Calculated properties

Ba2SSeTe2 [P1, #1] (under biaxial strain of +2.4% in the (001) plane, other dimensions fixed) was studied in TASK, where its computed band gap Eg equals 1.3 eV. MnCoS2 (manganese cobalt sulfide) [P-4m2, #115] was studied in hybrid DFT (HSE06) (remark: doubtful: it includes the strain energy of another functional's geometry), where its E_f equals 0.1 eV per atom. Within DFT (r2SCAN), Ir2NiAgAl4 intermetallic [Cmmm, #65] is found to have an electron-phonon coupling constant λ of 0.344 and an electron mean free path at 300 K of 10.43 nm. Within DFT-PBEsol, Cu3Ga2 intermetallic [C2/m, #12] (remark: without LO-TO splitting) is found to have a highest-frequency Γ mode without LO–TO splitting of 213 cm⁻¹. Within SevenNet-0 (machine-learned potential), TiFeO3 (titanium iron oxide) [Amm2, #38] is found to have an average volume per atom of 12 Å³ per atom. In experiments on TiFeO3 (R-3), the volume is 10.53 Å³/atom (diffraction). BeHgZn2S4 [R3m] (-0.75% uniaxial strain along [1-100]) was studied in DFT (r2SCAN), where its average volume per atom equals 20 Å³ per atom. YZr2Au intermetallic [P4mm, #99] (using the YZr2Ni cell parameters) was studied in MS-PBEl, where its DOS near EF (about ±0.2 eV) equals 1.019 states/eV per atom and its mean Fermi speed equals 2.451 10⁵ m/s. Within WC, CuAgIn intermetallic [Cc, #9] is found to have a computed band gap Eg of 0.0 eV.